Calculations on K2CoPdF6 [P4/mmm] with PBEsol (remark: doubtful: a missing or small moment may come from starting with too little spin, or none) yield a lattice constant a of 4.116 Å, a lattice constant c of 8.426 Å and a mean distance from the Pd site to its 6 nearest neighbours of 2.134 Å. Calculations on CdZnSnO4 [Pmc21] with PBE yield a lattice constant a of 3.293 Å, a lattice constant b of 5.291 Å, a lattice constant c of 10.82 Å, a density of 6.350 g/cm³, a mean distance to the nearest neighbour of 2.029 Å and a shortest distance from Cd to its first shell of neighbours of 2.206 Å. In experiments on unstrained CaPd2As2 (ThCr2Si2-type, collapsed tetragonal, I4/mmm), a = 4.282, c = 10.088 Å (powder XRD). With r2SCAN, we obtain for CaPd2As2 [I4/mmm] (-3% biaxial strain in the (001) plane) a lattice constant a of 4.176 Å, a lattice constant c of 10.58 Å, a density of 7.251 g/cm³, a mean distance to the nearest neighbour of 2.632 Å, a shortest distance from Ca to its first shell of neighbours of 3.198 Å and a longest distance from Ca to its first shell of neighbours of 3.370 Å. With PBE, we obtain for the Mn-Ru-Pt-Ga compound MnRuPtGa [F-43m] a lattice constant a of 6.104 Å, a density of 12.29 g/cm³ and a mean distance to the nearest neighbour of 2.643 Å. Measurements on unstrained HfSiO4 (phase not stated) find a density of 6.97 g/cm³. With PBE, we obtain for HfSiO<sub>4</sub> [F-43m] ((111) plane strained biaxially by +1%) a lattice constant a of 8.267 Å, a density of 3.182 g/cm³, a mean distance to the nearest neighbour of 1.686 Å, a shortest distance from O to its first shell of neighbours of 1.636 Å, a longest distance from O to its first shell of neighbours of 1.638 Å and a strain normal to the (111) plane of -1.207 %. Calculations on Ge<sub>5</sub>C<sub>7</sub> [P3m1] with rVV10 yield a lattice constant a of 2.980 Å, a lattice constant c of 18.62 Å, a density of 5.187 g/cm³, a mean distance to the nearest neighbour of 1.825 Å, a shortest distance from Ge to its first shell of neighbours of 1.915 Å and a longest distance from Ge to its first shell of neighbours of 2.580 Å. Calculations on MgSn<sub>2</sub>CdS<sub>4</sub> (magnesium tin cadmium sulfide) [Cmmm] (at a pressure of 8 GPa) with r2SCAN yield a lattice constant a of 7.685 Å, a lattice constant b of 10.79 Å, a lattice constant c of 3.807 Å, a density of 5.287 g/cm³, a mean distance to the nearest neighbour of 2.669 Å and a shortest distance from Sn to its first shell of neighbours of 2.698 Å. Calculations on CdSn<sub>2</sub>O<sub>3</sub> (cadmium tin oxide) [C2/m] (-2.4% [010] uniaxial strain) with r2SCAN yield a lattice constant a of 10.04 Å, a lattice constant b of 5.356 Å, a lattice constant c of 8.571 Å, a density of 6.292 g/cm³, a mean distance to the nearest neighbour of 2.149 Å and a shortest distance from Sn to its first shell of neighbours of 2.117 Å. Calculations on La<sub>2</sub>Ta<sub>2</sub>O<sub>9</sub> (lanthanum tantalum oxide) [C2/m] with PBEsol yield a lattice constant a of 15.48 Å, a lattice constant b of 3.877 Å, a lattice constant c of 6.689 Å, a density of 6.828 g/cm³, a mean distance to the nearest neighbour of 2.004 Å and a β of the conventional cell of 108.3 °. Experimentally, TaP (I41md) at ambient pressure has a density of 11.1 g/cm³. Calculations on TaP (tantalum phosphide) [P-6m2] (at a pressure of 2.5 GPa) with PBEsol yield a lattice constant a of 3.268 Å, a lattice constant c of 3.312 Å, a density of 11.49 g/cm³, a mean distance to the nearest neighbour of 2.510 Å and a mean distance from the Ta site to its 6 nearest neighbours of 2.510 Å. Calculations on SrCoPt<sub>3</sub>As<sub>6</sub> (strontium cobalt platinum arsenide) [C2/c] with PBE yield a lattice constant a of 8.568 Å, a lattice constant b of 8.314 Å, a lattice constant c of 11.93 Å and a β of the conventional cell of 90.90 °. Calculations on MoReS4 [P-3m1] (at 2 GPa) with PBE+D3(BJ) yield a lattice constant a of 3.116 Å, a lattice constant c of 23.44 Å, a density of 6.917 g/cm³, a mean distance to the nearest neighbour of 2.390 Å, a shortest distance from Re to its first shell of neighbours of 2.379 Å and a longest distance from Re to its first shell of neighbours of 2.409 Å.